Simulation summary

| Formula | Space group | Theory | Result | expt. |
|---|---|---|---|---|
| Sn5Sb4Te | Immm, No. 71 | r2SCAN+rVV10 | bulk modulus B 58 GPa | - |
| HgGaI | P3m1 | r2SCAN+rVV10 | DOS at the Fermi level (SOC included) 0.05 per eV per atom | - |
| MgCo3MnO8 | C2 | HSE06 | calculated min. direct gap 2.47 eV | - |
| ZrTlCs2OF5 | I4mm, No. 107 | r2SCAN | conduction-band density-of-states effective mass 3.4 m_0; effective DOS N_c (T = 300 K) 1.5e+20 per cm³; splitting between the lowest and second-lowest conduction bands 0.15 eV; m_h* 1.1 m_0; hole density-of-states effective mass 5.3 m_0; effective DOS N_v (T = 300 K) 3.1e+20 per cm³ | - |
| BaSrPb2O6 (barium strontium lead oxide) | Pmc21, No. 26 | r2SCAN | Ba 5p PDOS per atom integrated over occupied states 5.9; barycentre of the filled part of the Ba 5p band referenced to the valence band edge E_v -10.11 eV; Pb 6s PDOS per atom integrated over occupied states 0.9; barycentre of the filled part of the Pb 6s band referenced to the valence band edge E_v -6.69 eV; Pb 6p PDOS per atom integrated over occupied states 0.9; barycentre of the filled part of the Pb 6p band referenced to the valence band edge E_v -2.93 eV | - |
| CrAsO4 (chromium(III) arsenate) | I41md, No. 109 | HSE06 | calculated min. direct gap 2.46 eV | - |
| Fe4O21As3 | Cmm2, No. 35 | HSE06 | calculated min. direct gap 2.75 eV | - |
| Al2Rb2Sb2O7 | P-3m1, No. 164 | r2SCAN | ab-plane effective electron mass 0.62 m_0; electron effective mass along [001] 1.3 m_0 | - |
| BaLa2Co3O9 (barium lanthanum cobalt oxide) | Cm, No. 8 | HSE06 | calculated min. direct gap 0.35 eV | - |
| Ra2GeTe2Se2 | P21/m, No. 11 | r2SCAN+rVV10 | Ge 4s PDOS per atom integrated over occupied states 1.3; barycentre of the filled part of the Ge 4s band referenced to the valence band edge E_v -9.36 eV; Ge 4p PDOS per atom integrated over occupied states 2.4; Te 5s PDOS per atom integrated over occupied states 1.8; barycentre of the filled part of the Te 5s band referenced to the valence band edge E_v -10.16 eV; Te 5p PDOS per atom integrated over occupied states 4.9 | - |
| YPt2B2 (yttrium platinum boride) | C2/c, No. 15 | r2SCAN | Y 4d PDOS per atom integrated over occupied states 1.9; occupied Y 4d band centre relative to E_F -3.35 eV; Pt 5d PDOS per atom integrated over occupied states 8.7; occupied Pt 5d band centre relative to E_F -4.71 eV; B 2p PDOS per atom integrated over occupied states 2.6; occupied B 2p band centre relative to E_F -5.01 eV | - |
| Y2CrRuO7 (yttrium chromium ruthenium oxide) | Imma, No. 74 | r2SCAN+U | spin polarization ratio at the Fermi level 100 % | - |
| K(NH3)2Br | C2/c | r2SCAN+rVV10 | conduction-band effective mass 0.44 m_0 | - |
| aravaipaite (Pb3AlF9·H2O) | P-1, No. 2 | r2SCAN | shear modulus 22.5 GPa; modulus of elasticity in tension 59.6 GPa; Poisson coefficient 0.32; volumetric mass density 6.73 g/cm³; bulk modulus B 54.6 GPa; universal anisotropy index A^U 0.88 | - |
| C2H14N2O16P4Sc2 | P2/c | r2SCAN+rVV10 | main component V_zz of the EFG tensor at N 2.20 ×10²¹ V/m²; EFG asymmetry (N) 0.38; N quadrupolar coupling constant C_Q (absolute value) 1.09 MHz; position of the highest-frequency peak in the nitrogen NQR spectrum 0.918 MHz; main component V_zz of the EFG tensor at C 3.89 ×10²¹ V/m²; EFG asymmetry (C) 0.40 | - |
| intermetallic Mg2NbPt3Bi3 | Cc, No. 9 | r2SCAN | nearest-neighbour bond length d(Nb–Pt) 2.64 angstrom; nearest-neighbour bond length d(Pt–Bi) 2.77 angstrom; nearest-neighbour bond length d(Mg–Pt) 2.80 angstrom | - |
| PbCd2NpO6 | R3 | HSE06 | calculated bandgap energy 2.91 eV | - |
| CaLa2Se4 | Fd-3m | r2SCAN+rVV10 | shear modulus 10.5 GPa; modulus of elasticity in tension 29.4 GPa; Poisson coefficient 0.40; volumetric mass density 4.42 g/cm³; bulk modulus B 46.8 GPa; universal anisotropy index A^U 1.3 | - |
| TiNi15Sb4 (titanium nickel antimonide) | P4/mmm, No. 123 | r2SCAN | average Bader volume of Ti 9.0 Å3; average Bader volume of Ni 11.5 Å3; average Bader volume of Sb 16.2 Å3 | - |
| Na5NiO5C | Pmm2, No. 25 | r2SCAN+U | Néel transition temperature 5.2 K; mean-field transition temperature T_MF 13 K; Curie–Weiss temperature -14 K; magnon bandwidth 6.9 meV; spin-wave velocity v_sw (maximum) 4.1 km s⁻¹ | - |
| C17H14N2O | P-1, No. 2 | r2SCAN+rVV10 | average Bader volume of C 10.6 Å3; average Bader volume of H 6.0 Å3; average Bader volume of O 15.9 Å3; average Bader volume of N 17.3 Å3 | - |
| CrGaSbO6 | P42nm, No. 102 | r2SCAN+U | magnitude of the Cr spin magnetic moment with spin-orbit coupling 1.75 μB | - |
| La8Ir3Au3N (lanthanum iridium gold nitride) | R-3m, No. 166 | r2SCAN | Fermi-level density of states 0.53 per eV per atom | - |
| CuInS2 (copper indium sulfide) | Pnma, No. 62 | r2SCAN | shear modulus 30.0 GPa; modulus of elasticity in tension 79.7 GPa; Poisson coefficient 0.33; volumetric mass density 5.15 g/cm³; bulk modulus B 76.8 GPa; universal anisotropy index A^U 0.23 | CuInS2 (I-42d): bulk modulus 75 GPa; CuInS2 (roquesite, I-42d): density 4.8 g/cm³ |
| Y2AlS (yttrium aluminum sulfide) | Cmcm, No. 63 | r2SCAN | elastic stiffness C44 44.9 GPa; elastic stiffness C55 83.4 GPa; elastic stiffness C66 45.4 GPa | - |
| CaZn2IrO6 | C2/c | r2SCAN | elastic stiffness C44 61.2 GPa; elastic stiffness C55 44.2 GPa; elastic stiffness C66 16.6 GPa; elastic stiffness C15 -6.8 GPa; elastic stiffness C25 3.5 GPa; elastic stiffness C35 -8.9 GPa | - |
| intermetallic La2PtAuZn4 | Amm2, No. 38 | r2SCAN | reflectance at 450 nm 52 %; reflectance at 550 nm 56 %; reflectance at 633 nm 54 %; reflectance at 650 nm 54 % | - |
| LiRbSeO4 | P63, No. 173 | r2SCAN | mean atomic volume 16.5 Å³/atom | - |
| Mg3IrGa | Pmmn | r2SCAN | unscreened Drude plasma frequency ħω_p 5.39 eV; smallest principal value of unscreened ħω_p 4.60 eV; lowest plasmon energy ħω_pl 13.65 eV; −ε_1/ε_2 at 633 nm 0.01; solar-weighted absorptance of an optically thick sample 39 %; daylight transmission at 10 nm thickness 23 % | - |
| TlCu3Br8 (thallium copper bromide) | Pm, No. 6 | r2SCAN+U+rVV10 | calculated electronic band gap E_g with SOC included 0.00 eV | - |
| BaLaCoNbO6 | P1 | r2SCAN+U shifted to the HSE06 gap | n(589 nm) at 22° from c 2.24; refractive index n at 37° from [100] (λ = 589 nm) 2.25; 589 nm refractive index along an indicatrix axis inclined at 65° to b 2.27 | - |
| La4Bi2AsN2 | C2/m | r2SCAN+rVV10 | DOS at the Fermi level (SOC included) 0.27 per eV per atom | - |